DFT results

- Al1 N2 Sc1 (I41/amd): PBEsol E_f -1.62 eV per atom
- Cu3 Ir1 Ni2 (P3m1): SevenNet-0 (machine-learned potential) E_f 0.07 eV per atom
- tungsten disulphide (WS2), ultrathin sheet, parallel-stacked bilayer, S on top of W: PW91 (remark: doubtful) E_vac − E_VBM 5.33 eV
- face-centered cubic iridium: PBEsol average volume per atom 14.1 A^3/atom [experimental value: volume 14.15 Å³/atom (diffraction)]
- Co1 Fe2 Ni2 Pd2 Pt1 (Pmmm), m/n superlattice, m = 1, n = 1: EAM (force field) Hill shear modulus 52.71 GPa, VRH Young's modulus 143.3 GPa
- Co1 Fe1 Mn1 Ni1 (Pmmn), m/n superlattice, m = 1, n = 1: PBEsol DOS within ~0.4 eV of E_F 1.191 states/eV per atom, spin polarization P close to the Fermi level -18.17 %, largest on-site spin moment 2.790 μB
- lead diiodide (PbI2), ultrathin sheet, 2L, θ = 0°, I aligned over a deeper I atom: HSEsol E_vac − E_VBM 6.94 eV
- molybdenum(IV) sulfide (MoS2), ultrathin sheet, bilayer, parallel stacking, S over S: HSEsol E_vac − E_CBM 4.01 eV
- Nb2Mo4IrPt (Pm): PET-OMat-S (machine-learned potential) E_f -0.21 eV per atom
- Ag2 La1 (P6/mmm): r²SCAN elastic stiffness coefficient c33 50.88 GPa, elastic stiffness coefficient c44 19.81 GPa, ν (Hill average) 0.372, longitudinal sound velocity v_l (polycrystalline) 3.175 km s⁻¹, transverse sound velocity v_t of the polycrystalline aggregate 1.434 km s⁻¹, elastic Debye temperature θ_D 165.3 K
- W3Mo (P42/mmc): r²SCAN calculated energy gap 0.00 eV
- GeBi2Te4, sheet, two layers, turned 180°, Te over a deeper Te: LDA calculated smallest direct gap 0.639 eV
- Bi2 Se1 Te2, ultrathin sheet, double layer, interlayer rotation 180°, Te at the Se top site: revPBE+D3(BJ) (remark: doubtful) E_vac − E_VBM 5.52 eV
- Co8 Pd1 Ru1 (P2/m), m/n superlattice, m = 1, n = 1: PBEsol DOS within ~0.4 eV of E_F 1.244 states/eV per atom, spin polarization P close to the Fermi level -38.45 %, largest on-site spin moment 1.775 μB
- Nb1 W1 (P4/mmm), m/n superlattice, m = 3, n = 3: PBE+SOC calculated energy gap 0.00 eV
- α-hafnium metal: r2SCAN+SOC DOS within ~0.4 eV of E_F 0.798 states/eV per atom